Computed values

SevenNet-0 (machine-learned potential) predicts that Sr2TiN2Cl2 in I4/mmm, tetragonal has a lowest optical phonon frequency at Γ (imaginary shown as negative) of -384.6 1/cm.
DFT (LDA) predicts that a free-standing 2D crystal of ZrSn3S8 has a computed minimum direct band gap of 1.079 eV.
DFT-PBEsol gives RhCoAl2 in C2/m, monoclinic (remark: not the ground state) an atomic volume of 12.9 Å³/atom.
DFT-PBE gives KTcO4 in I41/a (at 3 GPa) a me* of 2.61 m0.
WC gives ZnAl in R-3m, rhombohedral ((0001) plane strained biaxially by +1%) a density of states N(E) averaged over approximately EF ± 0.2 eV of 0.316 states/eV per atom and a Fermi velocity averaged over the Fermi surface of 14.28 10⁵ m/s.
DFT-PBE gives LiBeP in P4/nmm, tetragonal ((001) plane strained biaxially by +0.5%) a lattice strain perpendicular to the (001) planes of -0.209 %.
PBE+U predicts that Ni3SnTeO8 in Fdd2, orthorhombic has a magnetization M of 0.15 μB/atom.
DFT-PBE predicts that Ti2Si3C5 in P3m1, trigonal (+2.4% uniaxial deformation along [1-100], cell otherwise fixed) has an elastic strain energy of 7.014 meV per atom and a σ (uniaxial, tension positive) of 8.242 GPa.
DFT-PBE predicts that Ce4AuPdCu2 in Pmmm has an atomic volume of 21.6 Å³/atom.
EAM (force field) gives NiFe in R-3m, rhombohedral an atomic volume of 11.3 Å³/atom. Measurements on NiFe (P4/mmm) find a volume of 11.49 Å³/atom (diffraction).
GFN1-xTB (tight binding) gives W2MoS9 in Cmmm, orthorhombic (0.5 GPa) a density of states N(E) averaged over approximately EF ± 0.4 eV of 0.507 states/eV per atom.
HSE06@PBE gives CsPbIClBr in Pmmm, orthorhombic ([010], [100] shear strain component = +4.5%) a computed minimum direct band gap of 1.907 eV.
DFT (LDA) gives hcp Y an atomic volume of 29.9 Å³/atom. Measurements on Y (P63/mmc) find a volume of 33.79 Å³/atom (diffraction).
DFT (LDA) predicts that a free-standing 2D crystal of Ga4SeS3 (in-plane uniaxial ε = -0.8%, ⊥ shortest lattice translation) (remark: doubtful) has an electron affinity of 3.98 eV.
GW (G0W0 from PBE) gives RbNbN2 in R-3m, rhombohedral a computed minimum direct band gap of 1.943 eV.
DFT-PBE gives Sc2PtPdBi2 in R3m, rhombohedral (remark: doubtful) an elastic constant C44 of 34.67 GPa, a Poisson's ratio (Hill) of 0.321, a longitudinal sound speed in the polycrystalline material of 3.849 km/s, a polycrystalline transverse sound velocity of 1.976 km/s and a Debye temperature from elastic constants of 230.4 K.
DFT-PBE predicts that SrTi2Si2 in P4mm, tetragonal has a computed electronic band gap of 0.00 eV.
DFT (r2SCAN) gives Ni2InGaO5 in P63/mmc, hexagonal a maximum site-projected spin moment of 1.630 μB.
DFT-PBE gives CaCdCoAs2 in I-4m2, tetragonal a density of states N(E) averaged over approximately EF ± 0.4 eV of 0.823 states/eV per atom and a maximum site-projected spin moment of 1.408 μB.
DFT (r2SCAN) gives YInN2 in P3m1, trigonal a me* of 0.21 m0.
DFT (r2SCAN) gives Fe2Se3O9 in P63/m (+1.5% uniaxial strain along [0001]) (remark: not the ground state) a lattice constant a of 7.878 Å, a lattice parameter c of 7.457 Å, a ρ of 4.082 g/cm³, a ⟨dNN⟩ of 1.738 Å, a min. Se–1NN distance of 1.698 Å and a distance from Se to its farthest first-shell neighbor of 1.735 Å. In experiments on unstrained Fe2Se3O9 (P63/m), a = 7.872, c = 7.326 Å (293 K, diffraction).
vdW-DF-cx predicts that GeBi2Sb2Te7 in P3m1, trigonal (remark: doubtful: the gap is so narrow that the bands may be inverted) has a me* of 0.12 m0.
rev-vdW-DF2 predicts that Sn2SeTe3 in P-6m2, hexagonal has an atomic volume of 29.8 Å³/atom.
DFT-PBEsol gives LaHfFe4Si4 in C2/m, monoclinic a density of states N(E) averaged over approximately EF ± 0.2 eV of 0.775 states/eV per atom.
PBE+D3(BJ) gives InBi3Te3 in R3m (+3% biaxial strain in the (0001) plane) (remark: doubtful: the average over energy may be far from the value at the Fermi level itself, and can even change the other way) a density of states N(E) averaged over approximately EF ± 0.2 eV of 0.514 states/eV per atom.
DFT (r2SCAN) predicts that RuNiSi in F-43m, cubic has a longitudinal sound speed in the polycrystalline material of 5.322 km/s, a polycrystalline transverse sound velocity of 0.899 km/s and a Debye temperature from elastic constants of 128.1 K.
optB88-vdW gives TiW2Ta2 in Cm, monoclinic a density of states N(E) averaged over approximately EF ± 0.2 eV of 1.125 states/eV per atom.
DFT (LDA) gives HfTi2VO8 in P2 a maximum site-projected spin moment of 0.786 μB.
DFT (LDA) predicts that Ti2TaCo6Al3 in Pmm2, orthorhombic ((001) plane strained biaxially by +1.5%) has a magnetization M of 0.00 μB/atom.
DFT-PBEsol predicts that CuAu-ordered InGaP2 in P-4m2 (+1.5% uniaxial strain along [110]) has a lattice constant a of 4.009 Å, a lattice parameter c of 5.663 Å, a ρ of 4.499 g/cm³, a ⟨dNN⟩ of 2.421 Å, a min. In–1NN distance of 2.525 Å and a distance from In to its farthest first-shell neighbor of 2.525 Å.
PBE+D3(BJ) gives NbTaS4 in R3m (at 1.5 GPa) an atomic volume of 18.1 Å³/atom.
PBE+U predicts that Na5Cr2Ni4O12 in P-1, triclinic has an atomic volume of 10.8 Å³/atom.